crystal; space group; system; theory; remark; result; measured
ScInAl2N4; P-4m2; under biaxial strain of +2.4% in the (001) plane; r2SCAN; -; out-of-plane strain normal to (001) -3.198 %; -
D022 Pd3In; -; under biaxial strain of -1% in the (110) plane; r2SCAN; -; "average DOS within approximately ±0.2 eV of the Fermi level 0.357 states/eV per atom; average electron speed at the Fermi level 7.357 10⁵ m/s; energy relative to the unstrained structure 2.025 meV atom⁻¹; avg. in-plane stress (+ = tension) -2.011 GPa"; -
AgTlSnClF5; P1; -; PBEsol; -; calculated VBM–CBM gap 2.56 eV; -
YRuCu; Imma; under biaxial strain of +2% in the (001) plane; PET-OMat-S (machine-learned potential); -; cell volume per atom 17.5 Å³ per atom; -
AlAs; P4_2/mnm; ε_[110] = -1.2%, uniaxial; PBEsol; -; cell volume per atom 24.0 Å³ per atom; unstrained AlAs (F-43m): volume 22.67 Å³/atom (diffraction)
MgHg2Te3; Cmc2_1; -; WC; -; "hole eff. mass (directional harmonic avg.) 0.147 mₑ; VRH shear modulus G 11.62 GPa; E_Hill 31.95 GPa; Hill-averaged Poisson ratio 0.374; speed of sound (longitudinal, polycrystalline) 2.992 km/s"; -
Rb3K3OSe2; Fmm2; -; PBEsol; -; calculated smallest direct gap 1.397 eV; -
scheelite ZrGeO4; -; under biaxial strain of +0.8% in the (100) plane; HSE06; -; "c-axis length 10.64 Å; D_calc 6.008 g/cm³; average nearest-neighbour interatomic distance 1.832 Å; distance from oxygen to the closest atom in its first coordination shell 1.770 Å; maximum distance from O to its first-shell neighbors 1.772 Å; out-of-plane strain normal to (100) -0.612 %"; unstrained ZrGeO4 (I41/a): a = 4.866, c = 10.55 Å (X-ray diffraction)
TiRhPtAl; I-4m2; -; PBEsol; -; cell volume per atom 14.3 Å³ per atom; -
Ga2Al2BSb5; R3m; -; LDA; -; cell volume per atom 26.1 Å³ per atom; -
BeTlAlSe4; I-4; -; BEEF-vdW; -; electron effective mass 0.14 mₑ; -
Al2Se5; C2/m; -; LDA; -; electron effective mass 0.22 mₑ; -
Mg2Si; Fm-3m; at 3 GPa; PET-MAD-S 1.6 (machine-learned potential); without LO-TO splitting; maximum zone-center phonon frequency (no LO-TO splitting) 309 cm⁻¹; Mg2Si (Fm-3m) at ambient pressure: highest zone-centre phonon 267 cm⁻¹ (at 300 K)
LaY4Si2O12; C2/m; -; r2SCAN; -; "D_calc 5.163 g/cm³; average nearest-neighbour interatomic distance 2.015 Å; a 12.26 Å; b-axis lattice constant 5.587 Å; c-axis length 7.292 Å; cell angle beta (conventional cell) 106.9 degrees"; -
Ta4Zr2C3; P31m; on the lattice of Ta4Nb2C3; HSE06; -; average DOS within approximately ±0.2 eV of the Fermi level 0.536 states/eV per atom; -
MgZn3S4; P-4m2; -; N12-SX; -; calculated smallest direct gap 3.779 eV; Zn0.75Mg0.25S (alloy, P63mc): band gap 3.95 eV (film, 300 K, optical transmission)